We ran HSE06@PBE on the potassium cadmium phosphide K4CdP2 (R-3m) (uniaxial strain ε = +3% along [0001]) and found that its theoretical Eg^dir is 1.662 eV. We ran PBE+D3 on Cd2SnMgO4 (P4mm) (at 7.5 GPa) and found that its theoretical Eg^dir is 1.074 eV. We ran HSE06 on beta-indium monoselenide and found that its theoretical Eg^dir is 0.977 eV. Measurements on it find a band gap of 1.34 eV (12 K, photoluminescence). When the indium aluminum nitride InAlN2 (P3m1) (+1.5% (0001) biaxial strain) is calculated with GLLB-SC, the theoretical Eg^dir is 1.673 eV. In experiments on Al0.5In0.5N (alloy, wurtzite, P63mc), the optical gap is 2.56 eV (film, sputtered on sapphire, degenerate n-type 10^20-10^21 cm-3, Burstein-Moss shifted). We ran HSE06 on the lead hafnium titanium oxide Pb2HfTiO6 (P4/mmm) (pressurized to 8 GPa) and found that its theoretical Eg^dir is 2.812 eV. We ran PBEsol on Ca6TiO8 (Fm-3m) and found that its theoretical Eg^dir is 3.485 eV. We ran PBE0 on beta-HgS (F-43m) and found that its theoretical Eg^dir is 0.538 eV. Measurements on HgS (F-43m) find an optical gap of 0.54 eV (film, absorption edge from transmission and reflection). We ran PBEsol on the rubidium lead cadmium chloride Rb2PbCdCl6 (P4/mmm) and found that its theoretical Eg^dir is 2.318 eV.